Experiment gives RhBi (P63/mmc) a density of 12.65 g/cm³ (pycnometric). r2SCAN predicts that NiAs-type RhBi has a density ρ of 12.32 g/cm³, an E$_{compound}$ − E$_{competing}$ phases of -27 meV atom⁻¹, a crystal binding energy relative to isolated atoms of 4.05 eV/atom and a total density of states (TDOS) at E$_F$ of 0.59 per eV per atom. PBEsol predicts that K$_3$PtH$_6$ (P$\bar{3}$m1) has a wavenumber of the lowest optical phonon at the Γ point of 70 cm-1, a frequency of the highest optical mode at q = 0 neglecting LO–TO splitting of 1987 cm-1 and a frequency of H vibrating in phase with its periodic images of 1213 cm-1. r2SCAN+rVV10 predicts that K$_4$AuIn$_{12}$Bi$_{10}$ (I$\bar{4}$3m) has a cell volume per atom of 35.4 Å³/atom. Measurements on GeO2 (P42/mnm) find a band gap of 4.68 eV (rutile, 10 K, optical absorption). an optimally tuned hybrid with spin-orbit coupling predicts that rutile germanium(IV) oxide has a calculated bandgap of 4.57 eV.